At the HSE06 hybrid DFT level, AlGaTe2 (P4/nmm) (-0.5% biaxial strain in the (001) plane) (remark: doubtful: the k-mesh, or the interpolation on it, may be too coarse) shows a D(E) averaged from about 0.2 eV below to about 0.2 eV above E_F of 0.379 states/eV per atom.
At the rev-vdW-DF2 level, AsS (Cmc2_1) shows a mean atomic volume of 20.8 Å³/atom. In experiments on AsS (P21/c), the volume is 24.98 Å³/atom (293 K, diffraction).
According to DFT (PBEsol), Cd3SeTe2 (I4/mmm) has a mean atomic volume of 25.6 Å³/atom.
According to LDA+U, FeBr3 (R-3) has a magnetic moment per atom of 0.00 μ_B/atom.